Calculated properties

Sc3C2 [R-3m], P = 15 GPa / DFT (PBEsol) / density of electronic states g(E) within roughly 0.2 eV on either side of the Fermi level 0.567 states/eV per atom
C18H12N2S2 [C2] / PBEsol+D3 (remark: doubtful: it includes the strain energy of another functional's geometry) / E_form 0.1 eV atom⁻¹
YNiCu [Pmma] / r²SCAN+rVV10 / E_form -0.3 eV atom⁻¹
titanium(II) sulfide [P-6m2], under biaxial strain of +2.4% in the (11-20) plane / DFT (PBEsol) / mean atomic volume 15 A^3/atom; vs observed: unstrained TiS (R-3m): volume 14.86 Å³/atom (diffraction)
Sn6Si3C [I-4m2], P = 1 GPa / SG4 (remark: doubtful) / density of electronic states g(E) within roughly 0.2 eV on either side of the Fermi level 0.200 states/eV per atom
HgZn3S4 [R3m] / DD-r²SCANH / calculated minimum direct energy gap 2.163 eV
Bi6TeO12 [R-3] / HLE16 / harmonic average of the effective mass of holes over crystal directions 1.800 m0
Cd2InSn [P21/m] / MACE-MPA-0 (machine-learned potential) / mean atomic volume 26 A^3/atom
Gd3Ag3Si2Ge [P-62m] / DFT (PBEsol) / E_form -0.7 eV atom⁻¹
ScTi2As [Cmcm], at the lattice parameters of ScZr2As / PBEsol+DMFT / largest long-lived d-shell local moment in the paramagnetic state 0.356 μB / max. d-shell μ_inst 1.715 μB / quasiparticle mass enhancement 1.255
AgBiTe2 [R-3m], started as R-3m / HSE06 hybrid DFT (remark: doubtful: it includes the strain energy of another functional's geometry) / E_form -0.2 eV atom⁻¹
Pb2CdHgSe4 [P3m1] / DFT-LDA (remark: doubtful: it includes the strain energy of another functional's geometry) / E_form -0.3 eV atom⁻¹
Ti2S3Te [P3m1], at 2 GPa / r²SCAN+D3(BJ) / density of electronic states g(E) within roughly 0.2 eV on either side of the Fermi level 0.315 states/eV per atom
anatase (titania), under biaxial strain of +2% in the (001) plane / Buckingham (force field) / strain energy Es 11.53 meV per atom / ⟨σ∥⟩ (tension positive) 7.917 GPa
Hf8Si [I4/mmm] / HSE12 / density of electronic states g(E) within roughly 0.2 eV on either side of the Fermi level 0.576 states/eV per atom
CoAg2CuSn2 [Immm] / SevenNet-l3i5 (machine-learned potential) (remark: not the ground state) / lowest zone-center optical phonon frequency (negative if imaginary) 53.08 1/cm
HfNbSe4 [P-3m1] / DFT-LDA (remark: doubtful: it includes the strain energy of another functional's geometry) / E_form -1.0 eV atom⁻¹
VCuGa2 [P4/mmm] / HSE06 hybrid DFT (remark: doubtful: it includes the strain energy of another functional's geometry) / E_form -0.2 eV atom⁻¹
Ti2NbSn [P42/mmc] / r²SCAN+rVV10 / E_form -0.3 eV atom⁻¹
Zr4S2Se5Te [P3m1], -1.5% biaxial strain in the (0001) plane / MS-B86bl / density of electronic states g(E) within roughly 0.4 eV on either side of the Fermi level 0.187 states/eV per atom
β-MoSi2 [P6222], +1.5% uniaxial strain along [0001] / SOGGA11 / mean atomic volume 14 A^3/atom; vs observed: unstrained MoSi2 (I4/mmm): volume 13.42 Å³/atom (diffraction)
Ac2HfN2S2 [I4/mmm], [001] axis strained uniaxially by +3% / DD-r²SCANH / calculated E_gap 2.1 eV
Mg3La3NiPd2 [P-62m], +2% biaxial strain in the (10-10) plane / HSE06 hybrid DFT / mean atomic volume 24 A^3/atom
half-Heusler ZrPtPb / AM05 / elastic stiffness constant C44 57.95 GPa / Poisson's ratio (Voigt–Reuss–Hill average) 0.315 / polycrystalline P-wave velocity 4.064 km/s / isotropic aggregate VS 2.113 km/s / Debye characteristic temperature from elastic data 250.5 K
ilmenite magnesium metatitanate, -4.5% uniaxial deformation along [0001], cell otherwise fixed / B3PW91 / calculated E_gap 5.6 eV; vs observed: unstrained MgTiO3 (R-3): band gap 3.7 eV (298 K)
Zr2Fe3Co [P63/mmc] / MACE-MPA-0 (machine-learned potential) / mean atomic volume 15 A^3/atom
AuSe2Br6 [P-1], at 1 GPa / r²SCAN+D3(BJ) / density of electronic states g(E) within roughly 0.2 eV on either side of the Fermi level 0.315 states/eV per atom
NbMo3Se6Te2 [P3m1], under biaxial strain of -1.6% in the (0001) plane / v2-sregTM / calculated E_gap 0.0 eV
Cu8Ga [I4/mmm] / HISS / density of electronic states g(E) within roughly 0.2 eV on either side of the Fermi level 0.222 states/eV per atom
SrLi4P2 [Cmmm] / rev-vdW-DF2 / density of electronic states g(E) within roughly 0.2 eV on either side of the Fermi level 0.113 states/eV per atom
elemental silver, under biaxial strain of +1.5% in the (111) plane / HSE06 hybrid DFT (remark: doubtful: the k-mesh, or the interpolation on it, may be too coarse) / mean atomic volume 18 A^3/atom; vs observed: unstrained Ag (Fm-3m): volume 17.05 Å³/atom (293 K, diffraction)
BaRhSi [P213] / DFT (PBEsol) / mean atomic volume 24 A^3/atom